{"compound": "TaW3Se8", "space_group": "Imm2", "method": "GFN1-xTB (tight binding)", "volume per atom [Å³/atom]": 18.5}
{"compound": "Ni1 P2 U1", "space_group": "No. 129", "method": "PET-OMat-S (machine-learned potential)", "volume per atom [Å³/atom]": 15.8}
{"compound": "Fe1 Sn8", "space_group": "No. 189", "method": "DFT-HSE06", "volume per atom [Å³/atom]": 24.7}
{"compound": "layered hexagonal MgMoN2", "method": "DFT-HSE06", "volume per atom [Å³/atom]": 9.5, "experiment": "volume = 9.68 Å³/atom (298 K, diffraction)"}